| Formula | Symmetry | System | experiment | Method | Remark | Result |
|---|---|---|---|---|---|---|
| zinc-blende ZnO | - | +3% biaxial strain in the (111) plane | unstrained ZnO (P63mc): volume 11.80 Å³/atom (diffraction) | PBEsol | - | volume 12.2 Å3/atom |
| beta-GaNi | - | on the lattice of NiAl | - | PBEsol | - | DOS within ~0.2 eV of EF 0.423 states/eV per atom; average Fermi velocity 7.408 10⁵ m/s; largest local magnetic moment (spin contribution) 0.000 Bohr magnetons; intraband plasma frequency ωp (isotropic average) 7.324 eV; orientation-averaged ρλ product 7.028 10⁻¹⁶ Ω m² |
| hexagonal close-packed nickel | - | - | Ni (Fm-3m): saturation moment per atom 0.604 μB (extrapolated to 0 K) | rSCAN | - | magnetic moment 0.75 μ_B/atom |
| Co4MoTi | F-43m, no. 216 | - | - | LDA | - | theoretical band gap 0.00 eV |
| quartz-type germanium oxide | - | - | C11 64 GPa (single crystal, Brillouin scattering), C12 25.1 GPa (single crystal, Brillouin scattering), C13 32 GPa (single crystal, Brillouin scattering), C33 118 GPa (single crystal, Brillouin scattering); GeO2 (amorphous): Young's modulus 43 GPa; GeO2 (rutile structure, P42/mnm): shear modulus 150.8 GPa (298 K, isotropic average) | MACE-MPA-0 (machine-learned potential) | - | modulus of rigidity (Hill average) 25.99 GPa; modulus of elasticity (Hill average) 64.40 GPa; elastic constant C11 62.51 GPa; elastic constant C12 23.05 GPa; elastic constant C13 26.71 GPa; elastic constant C33 102.5 GPa |
| Ga2Mg4O7 | P6_3/mmc, no. 194 | - | - | SevenNet-l3i5 (machine-learned potential) | - | modulus of rigidity (Hill average) 47.76 GPa; modulus of elasticity (Hill average) 128.2 GPa; elastic constant C11 201.1 GPa; elastic constant C12 128.7 GPa; elastic constant C13 83.22 GPa; elastic constant C33 227.8 GPa |
| BiSb3SeTe5 | - | two-dimensional (2D) nanosheet | - | PBEsol | doubtful | conduction band minimum below the vacuum level 4.33 eV |
| 1T-hafnium(IV) sulfide | - | - | - | LDA | - | effective mass of electrons 0.51 m₀ |
| lanthanum orthotantalate | Pmn2_1, no. 31 | - | - | PBE | - | theoretical band gap 4.05 eV |
| elemental tantalum | I4/mmm, no. 139 | - | - | MACE-MPA-0 (machine-learned potential) | - | highest zone-center phonon frequency of the computed cell 138.3 cm⁻¹ |
| Ir2PtNiSi4 | Pm | - | - | LAK | - | DOS within ~0.2 eV of EF 0.152 states/eV per atom |
| Mg8S7Se | P3m1, no. 156 | - | - | PBEsol | - | density 2.251 g/cm3; avg. NN distance rNN 2.452 Å; unit-cell parameter a 4.032 Å; c-axis lattice parameter 26.08 Å; average distance from the Mg site to its 4 nearest neighbors 2.462 Å |
| GaIn2SeTe2 | P3m1, no. 156 | -3% biaxial strain in the (0001) plane | - | PBEsol | - | volume 25.5 Å3/atom |
| H3ISr2 | P-3m1, no. 164 | -2% uniaxial strain along [1-100] | - | PBE | - | effective mass of electrons 0.57 m₀ |
| ZrMo3Fe3Si6 | Cmm2 | at 20 GPa | - | PBEsol | not the ground state | theoretical band gap 0.00 eV |
| B2 AlIr | Pm-3m | - | - | SCAN | - | theoretical band gap 0.00 eV |
| α-trilithium nitride | - | +1% biaxial strain in the (0001) plane, other dimensions held | - | r2SCAN | - | effective mass of electrons 0.35 m₀ |
| C7HfTi6 | R-3m, no. 166 | -4.5% biaxial strain in the (0001) plane | - | PBE | - | volume 9.9 Å3/atom |
| N2VZr | P4/mmm, no. 123 | - | - | PET-OMat-S (machine-learned potential) | without LO-TO splitting | highest phonon wavenumber at q = 0 (without LO–TO splitting) 545 cm⁻¹ |
| GeSc2Se2Te2 | I-4m2, no. 119 | -2.4% biaxial strain in the (001) plane | - | r2SCAN | - | unit-cell parameter a 5.638 Å; c-axis lattice parameter 11.07 Å; density 5.433 g/cm3; avg. NN distance rNN 2.772 Å; minimum first-shell distance around Ge 2.822 Å; distance from Ge to its farthest first-shell neighbor 2.830 Å |
| O6Pb3Se | P2_1/m, no. 11 | on the lattice of Pb3SO6 | - | rev-vdW-DF2 | doubtful | average distance from the Se site to its 4 nearest neighbors 1.680 Å |
| CuAu-ordered AsGa2P | - | on the lattice of Al2PAs | unstrained AsGa2P (alloy, F-43m): band gap 2.0 eV (300 K) | PBE | - | theoretical band gap 1.01 eV |
| Mo4RuCo | R-3m | - | - | LDA | - | E_form 0.71 eV/atom |
| 4H-elemental silicon | - | - | Si (Fd-3m): volume 20.02 Å³/atom (diffraction) | GFN1-xTB (tight binding) | - | volume 22.0 Å3/atom |
| O8Ti3Zr | P2/m, no. 10 | -1% biaxial strain in the (010) plane | - | GFN1-xTB (tight binding) | - | volume 9.8 Å3/atom |
| elemental selenium | P3_121, no. 152 | +2% biaxial strain in the (0001) plane, other dimensions held | unstrained Se (P3221): smallest direct gap 1.95 eV (at an unstated temperature) | PBE+D3(BJ) | - | theoretical smallest direct gap 0.618 eV |
| zinc-blende gallium monoarsenide | - | +2% uniaxial strain along [111] | unstrained GaAs (F-43m): highest zone-centre phonon 268.2 cm⁻¹ (far-infrared ellipsometry) | bond-order (force field) | without LO-TO splitting | highest phonon wavenumber at q = 0 (without LO–TO splitting) 302 cm⁻¹ |
| Na2MgSn | P63/mmc | - | - | optB86b-vdW | - | E_form -0.24 eV/atom |
| bcc wolfram | - | - | density 19.3 g/cm³ (bcc, wire), a = 3.165 Å (bcc, 298 K) | PBEsol | - | density 19.42 g/cm3; avg. NN distance rNN 2.734 Å; unit-cell parameter a 3.156 Å; average distance from the W site to its 8 nearest neighbors 2.734 Å |
| AlLa2O6Ru | I4/m, no. 87 | +0.75% biaxial strain in the (001) plane | - | PBE | - | DOS within ~0.2 eV of EF 0.419 states/eV per atom; spin polarization ratio near the Fermi energy -89.17 %; largest local magnetic moment (spin contribution) 0.753 Bohr magnetons |
| CaF2-type Ga2Pt | - | - | - | PBE | - | elastic constant C44 27.29 GPa; Hill-averaged Poisson ratio 0.407; isotropic aggregate VP 3.679 km s⁻¹; transverse elastic wave velocity in the polycrystal 1.455 km s⁻¹; Debye temperature from elastic constants 187.0 K |
| rock-salt germanium(II) selenide | - | - | GeSe (Pnma): volume 22.91 Å³/atom (diffraction) | r2SCAN | - | volume 22.2 Å3/atom |